First-principles data

At the MS-PBEl level, hexagonal WSi2 in P6422 shows a volume of 13.4 Å^3/atom. Experiment gives WSi2 (I4/mmm) a volume of 13.48 Å³/atom (diffraction).
According to HSE12s+SOC, LaGaOSeS in P21/m has a volume of 19.3 Å^3/atom.
According to PET-OMAD-S (machine-learned potential), ferroelectric orthorhombic HfO2 has a volume of 10.9 Å^3/atom. In the lab, HfO2 (P21/c) shows a volume of 11.53 Å³/atom (diffraction).
At the DFT (r2SCAN) level, Zn3HgS4 in P-43m shows a volume of 21.0 Å^3/atom.